We ran DFT-PBEsol on Bi$_2$Zn (space group I4/mmm) and found that its DOS within ~0.4 eV of E$_F$ is 0.541 states/eV per atom. We ran SCAN on Sc2TaVAl2As2 (space group Pm) (2 + 2 superlattice) and found that its DOS within ~0.4 eV of E$_F$ is 0.405 states/eV per atom. When CuAu-ordered Ga$_2$SbAs ((1,1) superlattice) is calculated with DFT (r2SCAN), the average volume per atom is 26 Å³/atom. We ran DFT (r2SCAN) on CsLuSeS (space group P2$_1$/m) ((2,2) superlattice) and found that its ρ$_{calc}$ is 5.869 g/cm³, its ⟨d$_{NN}$⟩ is 2.936 Å, its length of lattice vector a is 9.443 Å, its length of lattice vector b is 4.083 Å, its unit-cell edge length c is 12.53 Å and its lattice angle β of the conventional cell is 101.2 °. When an atomically thin sheet of InTe (double layer, 180° relative rotation, Te facing a hollow of the other layer) is calculated with HSE06@PBE, the calculated bandgap is 1.4 eV. When an atomically thin sheet of BiSbSTe$_2$ (bilayer, 0° twist, Te atop Sb) is calculated with PBE+D3 (remark: doubtful), the E$_{vac}$ − E$_{CBM}$ is 4.3 eV. When W$_2$Ta$_2$S$_3$Te$_3$Se$_2$ (space group P3m1) is calculated with rVV10, the calculated bandgap is 0.0 eV. When an atomically thin sheet of GaSe (180°-twisted bilayer, Se-on-Ga stacking) is calculated with DFT (LDA), the IP is 5.5 eV. We ran PET-OMAD-S (machine-learned potential) on TaNbSi$_2$C$_4$ (space group P3m1) ((1,1) superlattice) and found that its Hill shear modulus is 84.35 GPa, its Young's modulus (Voigt–Reuss–Hill average) is 221.3 GPa and its frequency of the highest optical mode at Γ in the computed cell is 726.1 1/cm. When PbHgSTe (space group P3m1) is calculated with PET-MAD-S 1.6 (machine-learned potential), the E$_f$ is -0.2 eV atom⁻¹. When MoWGe$_2$Si$_2$ (space group P4mm) ((1,1) superlattice) is calculated with r2SCAN+rVV10 (remark: doubtful: it includes the strain energy of another functional's geometry), the E$_f$ is -0.2 eV atom⁻¹. When Pb$_2$GeSn (space group P$\bar{4}$m2) is calculated with DFT-PBEsol, the average volume per atom is 35 Å³/atom. We ran DFT-PBE on Hf$_2$Zr$_2$NbVN$_6$ (space group P3m1) ((2,2) superlattice) and found that its average volume per atom is 11 Å³/atom. When ZrWN$_2$ (space group P$\bar{3}$m1) ((3,3) superlattice) is calculated with DFT-PBEsol, the average volume per atom is 11 Å³/atom. When GeSnO4 (space group P21/m) is calculated with MACE-MPA-0 (machine-learned potential) (remark: doubtful), the average volume per atom is 13 Å³/atom. When Pb$_2$Sn$_2$Se$_2$TeS (space group P4/mmm) ((1,1) superlattice) is calculated with DFT-PBEsol, the Hill shear modulus is 27.22 GPa, the Young's modulus (Voigt–Reuss–Hill average) is 69.77 GPa, the elastic stiffness c11 is 93.05 GPa, the elastic stiffness c12 is 57.71 GPa, the elastic stiffness c13 is 9.81 GPa and the elastic stiffness c33 is 138.0 GPa. We ran DFT-PBE on cubic perovskite CsHgF$_3$ and found that its average volume per atom is 20 Å³/atom. Measurements on it find a volume of 19.09 Å³/atom (diffraction). We ran RPBE+D3 on an atomically thin sheet of InSbSe$_2$Te (180°-twisted bilayer, Te-on-Se stacking) (remark: doubtful) and found that its E$_{vac}$ − E$_{CBM}$ is 5.5 eV. We ran PET-MAD-S 1.6 (machine-learned potential) on In$_2$Ga$_2$P$_2$SbAs (space group P3m1) ((1,1) superlattice) and found that its bulk modulus K is 58 GPa. When Li2Al3Ag3 (space group Pmmm) (1 + 1 superlattice) is calculated with DFT (r2SCAN), the ρ$_{calc}$ is 5.544 g/cm³, the ⟨d$_{NN}$⟩ is 2.678 Å, the length of lattice vector a is 4.337 Å, the length of lattice vector b is 4.406 Å, the unit-cell edge length c is 6.558 Å and the avg. distance from Ag to its 12 NNs is 2.856 Å. When an atomically thin sheet of TaS$_2$ is calculated with PET-MAD-S 1.6 (machine-learned potential) (remark: doubtful: it includes the strain energy of another functional's geometry), the E$_f$ is -1.2 eV atom⁻¹. We ran MACE-MPA-0 (machine-learned potential) on Fe$_2$SbTe (space group P$\bar{6}$m2) and found that its average volume per atom is 18 Å³/atom. We ran SevenNet-l3i5 (machine-learned potential) on Bi$_2$ScFeO$_6$ (space group R3) ((1,1) superlattice) and found that its bulk modulus K is 103 GPa. We ran DFT-PBE on SnHfO$_4$ (space group Cmmm) and found that its hole effective mass (harmonic mean over directions) is 1.738 m₀. When In$_4$Ga$_2$Sb$_3$As$_3$ (space group Pmn2$_1$) ((2,2) superlattice) is calculated with DFT (r2SCAN), the average volume per atom is 30 Å³/atom. When FeCo$_2$Ni (space group P4/mmm) is calculated with DFT-PBEsol, the average volume per atom is 11 Å³/atom. When CoPd2Ni2 (space group R3m) is calculated with PET-OMat-S (machine-learned potential), the elastic stiffness c44 is 66.33 GPa, the frequency of the highest optical mode at Γ in the computed cell is 272.6 1/cm, the Hill-averaged Poisson ratio is 0.315, the v$_L$ (polycrystal) is 5.295 km s⁻¹, the shear sound speed (polycrystalline) is 2.750 km s⁻¹ and the Debye temperature from elastic constants is 391.4 K. We ran rev-vdW-DF2 on an atomically thin sheet of PbBr$_2$ (parallel-stacked bilayer with Br directly above non-interfacial Br) and found that its length of lattice vector a is 4.404 Å, its ⟨d$_{NN}$⟩ is 3.057 Å, its out-of-plane distance between the outermost atoms is 9.749 Å and its distance between the centres of the two layers is 6.354 Å. When an atomically thin sheet of Bi$_2$SeTe$_2$ is calculated with DFT-PBE (remark: doubtful: it includes the strain energy of another functional's geometry), the E$_f$ is -0.3 eV atom⁻¹. We ran DFT (r2SCAN) on FeCoPt (space group I4mm) (remark: doubtful: it includes the strain energy of another functional's geometry) and found that its E$_f$ is -0.1 eV atom⁻¹. When Hf2S2TeSe (space group Cm) (1 + 1 superlattice) is calculated with rev-vdW-DF2, the average volume per atom is 25 Å³/atom. We ran DFT-PBEsol on Hf$_2$CN (space group R$\bar{3}$m) and found that its average volume per atom is 12 Å³/atom.